Computed values

Task: estimate the TASK result for MgScIrGe (space group F-43m).
Answer: theoretical min. direct gap 1.282 eV

Q: What does SOGGA give for hcp Cd (space group P63/mmc) (at 1.5 GPa)?
A: The volume per atom is 20.2 A^3/atom.
In experiments on Cd (P63/mmc) at ambient pressure, the volume is 21.59 Å³/atom (diffraction).

Task: estimate the PBEsol result for BaAg2Te2 (space group P-3m1).
Answer: ΔEf -0.74 eV per atom

Q: What does PBEsol give for ScInN2 (space group R-3m) (at 15 GPa)?
A: The volume per atom is 11.1 A^3/atom.

Task: estimate the PBE0+SOC result for CaTiO3 (space group R-3, #148) (lattice fixed to that of CaZrO3).
Answer: theoretical electronic band gap 5.81 eV
In experiments on unstrained CaTiO3 (Pnma), the band gap is 3.4 eV (ceramic, approximate).

Q: What does r²SCAN+rVV10 give for wurtzite CdTe?
A: The volume per atom is 34.6 A^3/atom.
Experiment gives CdTe (F-43m) a volume of 34.01 Å³/atom (diffraction).

Task: estimate the MACE-MPA-0 (machine-learned potential) result for Mo2TiSi3 (space group Amm2, #38) (+0.75% [010] uniaxial strain).
Answer: strain energy Es 0.972 meV atom⁻¹ and longitudinal stress in uniaxial tension (+) or compression (−) 2.931 GPa

Task: estimate the r2SCAN result for Al2B3P4Sb (space group R3m).
Answer: directionally averaged hole effective mass (harmonic mean) 0.331 m_0

Q: What does HSE12 give for Ba4Bi2O (space group I4mm, #107)?
A: The theoretical electronic band gap is 1.33 eV.

Task: estimate the MACE-MPA-0 (machine-learned potential) result for LaAuSO2 (space group P21) (-1.2% biaxial strain in the (001) plane) (remark: doubtful: this method may have relaxed the cell to another structure than the given one).
Answer: strain energy Es -4.379 meV atom⁻¹ and average in-plane normal stress (+ tensile, − compressive) 1.695 GPa

Task: estimate the r2SCAN result for NaAgHgSiSeTe3 (space group P1, #1) (remark: doubtful: the cell and its end members may not have kept one structure).
Answer: ΔE_mix vs. Cm Ag2HgSiSeTe3 and Cm Na2HgSiSeTe3 13.88 meV atom⁻¹

Q: What does LDA give for ZrAuGa (space group P63/mmc, #194)?
A: The ΔEf is -0.68 eV per atom.